Calculated properties

| formula | space group | case | theory | remark | result | lab value |
|---|---|---|---|---|---|---|
| stannite CuZn2InS4 | I-42m | - | HSE06 | - | κ_L along a at 300 K (HSE06, BTE) 13.38 W/m-K; κ_ph,b (300 K, HSE06 BTE) 13.38 W/m-K; c-axis lattice thermal conductivity at 300 K from the Boltzmann transport equation with HSE06 13.64 W/m-K; phonon mean free path at 50% cumulative lattice thermal conductivity at 300 K (BTE, HSE06) 267.7 nm; mean lattice contribution to the thermal conductivity at 300 K with all elements monoisotopic (Boltzmann equation, HSE06) 13.62 W/m-K; HSE06-BTE ratio of four-phonon to total scattering for heat-conducting modes at T = 300 K 16.6 % | - |
| Na2Cu5Ge4O14 | P-1 | - | Boltzmann equation in r2SCAN+U | - | relative contribution of phonon coherences to the lattice thermal conductivity at 300 K (BTE, r2SCAN+U) 17.86 %; r2SCAN+U BTE mode-averaged phonon linewidth normalized by frequency at 300 K 2.83 % | - |
| wurtsalt N₂ZnZr | - | - | r2SCAN | - | density 6.24 g cm⁻³; energy above the lowest-energy combination of other phases -57 meV per atom; cohesion energy 5.31 eV atom⁻¹ | - |
| tetragonal O₆Rh₂Te | P4₂/mnm | - | r2SCAN+U | - | density 7.27 g cm⁻³; energy above the lowest-energy combination of other phases 4 meV per atom | - |
| B1 zinc(II) selenide | - | - | r2SCAN, from the Fermi surface | - | ⟨ħω_p⟩ 2.40 eV | - |
| monoclinic OsPt₂Sc₈ | C2/m | - | the bands' velocities (r2SCAN, with PBEsol's spin-orbit correction) | - | unscreened plasma frequency (r2SCAN, spin-orbit corrected where applicable) 1.84 eV | - |
| half-Heusler ZrNiSn | F-43m | (331) surface, no spin | r2SCAN | may be polar | E_surf 2.08 J/m² | - |
| hexagonal AuGeSc | P6₃mc | - | r2SCAN | - | bulk modulus B 112 GPa | - |
| tetragonal Ge₂Mn₂Pr | I4/mmm | - | r2SCAN | - | volume per atom 19.3 Å3/atom | - |
| AlTa2O6 | Cmmm | - | r2SCAN0, of the electrons alone, at long wavelengths | - | refractive index anisotropy (Δn) 0.356; optical index n 2.191 | - |
| B1 scandium arsenide | - | - | r2SCAN | - | r2SCAN resistivity of a square wire of width 8 nm at 300 K, including any spin-orbit correction 69.1 μΩ·cm; r2SCAN Drude scattering time τ of electrons at 300 K, including any SOC correction 39.7 fs; phonon-limited resistivity at 77 K from the Ziman formula (r2SCAN, including any spin-orbit correction) 1.77 μΩ·cm; unscreened plasma frequency (r2SCAN, spin-orbit corrected where applicable) 2.60 eV; r2SCAN phonon-limited temperature coefficient of resistivity α at 300 K with any correction for spin-orbit coupling 0.391 % per K; r2SCAN electrical resistivity anisotropy ratio (max/min, including any SOC correction) 1.00 | - |
| rhombohedral Mo₄Sc₃ | R3̄m | - | r2SCAN | the magnetic order is undecided | magnetic moment 0.15 μB per atom | - |
| α-ZrSi | Pnma | - | r2SCAN | - | density 5.61 g cm⁻³; energy above the lowest-energy combination of other phases -102 meV per atom; cohesion energy 6.15 eV atom⁻¹; electronic density of states at the Fermi level N(E_F) 0.22 per eV per atom | density = 5.66 g/cm³ (FeB type) |
| rock-salt barium monoxide | Fm3̄m | - | r2SCAN0 | without LO-TO splitting | highest phonon wavenumber at q = 0 (without LO–TO splitting) 119 1/cm | highest zone-centre phonon = 146 cm⁻¹ (infrared TO mode) |
| monoclinic CdCuGaS₃ | Cm | - | HSE06 | - | highest Γ-point phonon frequency without LO–TO splitting (HSE06) 377 1/cm; dS/dΩ of the strongest Raman line within 150–450 cm⁻¹ (HSE06) 543.6 10⁻⁹ per cm and steradian; total Raman scattering efficiency in the 150–450 cm⁻¹ range (HSE06, LO modes excluded) 2343.1 10⁻⁹ per cm and steradian; area of the most intense Raman band in the 150–450 cm⁻¹ range as a percentage of the full-spectrum area (HSE06) 20 % | - |
| tetragonal Ga₂S₂Te | I4₁md | - | r2SCAN+rVV10 | - | volume per atom 25.4 Å3/atom | - |
| Cu2CdGeTe4 | I-42m | - | r2SCAN | - | magnetic moment 0.00 μB per atom | - |
| monoclinic Sr₂GeO₄ (strontium orthogermanate) | P2₁/c | - | strained cells' levels (r2SCAN, without spin-orbit coupling) | - | electron DP constant 3.9 eV | - |
| LiBeN | P21/c | - | HSE06 | - | calculated bandgap 3.90 eV | - |
| trigonal LiSb₄Se₇ | P3̄m1 | - | r2SCAN+rVV10 | - | shear modulus μ 19 GPa; Young's modulus 49 GPa | - |
| tetragonal Mg₆O₈V | I4/mmm | - | r2SCAN+U | - | magnetic moment 0.00 μB per atom | - |
| Co3Ni13 | Im-3m | (111) surface | r2SCAN+rVV10 | - | electron work function 5.02 eV | - |
| wurtzite beryllia | P6₃mc | - | PBEsol, with HSE06's band energies | - | acoustic-phonon share of the inverse hole mobility 1/μ_h (nearest 5%) 20 %; τ_m (holes) 90 fs; c-axis hole mobility (tetragonal, trigonal or hexagonal crystal) 170 cm2/V·s; full-matrix-element hole mobility along the axis where it is largest 170 cm2/V·s; magnitude of the Seebeck coefficient at a hole concentration of 10¹⁸ cm⁻³ in that model 550 uV/K; hole DOS effective mass from the HSE06 band structure 2.04 m0 | - |
| NiO | Fm-3m | - | r2SCAN+U | without scattering by spins | r2SCAN+U phonon thermal conductivity in the a direction at 300 K from Boltzmann transport theory 42.23 W/m-K; κ_lat,b (300 K, BTE, r²SCAN+U) 42.23 W/m-K; lattice thermal conductivity along the c axis at 300 K (BTE, r2SCAN+U) 42.23 W/m-K; maximum directional κ_L at 300 K from the r2SCAN+U phonon Boltzmann transport equation 42.23 W/m-K; average κ_L at 300 K without isotope scattering (r2SCAN+U, phonon BTE) 43.92 W/m-K | thermal conductivity = 30 W/(m K) (300 K) |